| Formula | Space group | System | Theory | Remark | Result | expt. |
|---|---|---|---|---|---|---|
| YTlGeI6 | P312 | - | DFT-LDA | - | me* 0.63 m₀ | - |
| tetragonal Hg4SSeTe2 | #121 | - | DFT-LDA | - | calculated bandgap 0.00 eV | - |
| ZnC4H4Se2S2 | C2 | - | r2SCAN meta-GGA | - | ⟨dNN⟩ for S 1.672 Å; ⟨dNN⟩ for Se 1.841 Å | - |
| monoclinic LaIn2SbTe6 | #6 | - | DFT-LDA | - | formation energy -0.50 eV atom⁻¹ | - |
| orthorhombic Ca2P | #58 | using the Sr2P cell parameters | HSE06 hybrid DFT | - | calculated bandgap 0.00 eV | - |
| TiPdCuIn | F-43m | - | HSE06 hybrid DFT | - | wavenumber of the lowest-lying optical phonon at the Brillouin zone centre (negative if imaginary) 116.6 cm^-1 | - |
| cubic iron disilicide | #225 | under biaxial strain of +0.5% in the (111) plane | HSE06 hybrid DFT | - | cell volume per atom 12.5 Å3/atom | unstrained FeSi2 (P4/mmm): volume = 12.47 Å³/atom (diffraction) |
| tetragonal PdPtAgGa | #139 | - | HSE06 hybrid DFT | - | DOS near EF (about ±0.2 eV) 0.217 states/eV per atom | - |
| tetragonal HfIn2Zn | #119 | - | HISS | - | C13 52.45 GPa; C33 147.6 GPa; C44 51.90 GPa; ν (Hill average) 0.260; aggregate compressional wave velocity VP 4.093 km s⁻¹; speed of sound (shear waves, polycrystal) 2.332 km s⁻¹ | - |
| orthorhombic Ag2ZnGeS2Te2 | #42 | - | PET-OMAD-S (machine-learned potential) | without LO-TO splitting | highest optical phonon frequency at Γ 308 cm^-1 | - |
| tetragonal ZrAgSn | #107 | - | r2SCAN meta-GGA | - | formation energy -0.12 eV atom⁻¹ | - |
| rhombohedral Mg2In3GaO8 | #166 | under biaxial strain of -3.6% in the (11-20) plane | r2SCAN meta-GGA | - | wavenumber of the lowest-lying optical phonon at the Brillouin zone centre (negative if imaginary) 82.90 cm^-1; one-third of the trace of the high-frequency dielectric tensor 3.609; zero-frequency electronic refractive index (directional average) 1.900 | - |
| Ga3AlP3Sb | R3m | on the lattice of Ga3AlAs3Sb | DFT (PBEsol) | without LO-TO splitting | highest optical phonon frequency at Γ 361 cm^-1 | - |
| AlB4N4P | R3m | +2.4% shear strain between [11-20] and [1-100] | mBEEF | - | calculated bandgap 0.00 eV | - |
| triclinic MnGa2S2Se2 | #1 | - | PBEsol+SOC | - | magnetic moment per atom 0.71 μB per atom | - |
| delta-tungsten mononitride | - | - | TPSS | - | cell volume per atom 10.4 Å3/atom | volume = 10.23 Å³/atom (diffraction) |
| tetragonal Y4AgAl3 | #139 | - | r2SCAN-L | - | DOS near EF (about ±0.2 eV) 0.558 states/eV per atom | - |
| cubic ZnHfPtPd | #216 | using the MgHfPtPd cell parameters | r2SCAN meta-GGA | - | calculated bandgap 0.00 eV | - |
| tetragonal diplatinum silicide | - | under biaxial strain of -2.4% in the (100) plane | HSE12 | - | wavenumber of the lowest-lying optical phonon at the Brillouin zone centre (negative if imaginary) 161.7 cm^-1 | - |
| cubic W2MoRu | #225 | using the Nb2MoRu cell parameters | HSE06 hybrid DFT | without LO-TO splitting | highest optical phonon frequency at Γ 215 cm^-1 | - |
| LaCuSn3 | I4mm | - | DFT (PBEsol) | - | cell volume per atom 24.4 Å3/atom | - |
| tetragonal YMo5 | #123 | using the ScMo5 cell parameters | vdW-DF-cx | - | DOS near EF (about ±0.2 eV) 0.744 states/eV per atom | - |
| hexagonal CsIrS2 | #194 | - | HSE06 hybrid DFT | - | calculated bandgap 2.25 eV | - |
| tetragonal Rb2In2PbSn | #99 | shear strain of +3.6% between the [001] and [110] directions | DFT (PBEsol) | doubtful | DOS near EF (about ±0.2 eV) 0.194 states/eV per atom | - |
| triclinic CuC2NH2Br | #2 | - | HSE06+D3 | - | lattice constant a 3.915 Å; b-axis length 6.912 Å; length of lattice vector c 7.796 Å; mass per unit volume 3.129 g/cm3; mean nearest-neighbour (NN) spacing 1.452 Å; mean interatomic distance between bromine and its 3 nearest neighbouring atoms 2.495 Å | a = 3.901, b = 6.928, c = 7.731 Å (120 K, X-ray diffraction, on the paper's own axes) |
| monoclinic Mg3Zn3SSe2Te3 | #6 | - | DFT-LDA | - | me* 0.14 m₀ | - |
| InMgF3 | Pm-3m | - | DFT-LDA | - | cell volume per atom 12.7 Å3/atom | - |
| rhombohedral Sc2TiN2 | #166 | - | DFT (PBEsol) | - | formation energy -1.63 eV atom⁻¹ | - |
| rock-salt InN | Fm-3m | +3% uniaxial strain along [110] | PBEsol+D3 | - | cell volume per atom 12.5 Å3/atom | unstrained InN (P63mc): volume = 15.39 Å³/atom (diffraction) |
| Sc2InAlGa2N6 | Pm | - | DFT (PBEsol) | - | me* 0.28 m₀ | - |
| Ca2Ni3As | R-3m | - | HSE06 hybrid DFT | - | formation energy -0.37 eV atom⁻¹ | - |
| In3PAsSb | P3m1 | - | r2SCAN meta-GGA | - | bulk modulus B0 54 GPa | - |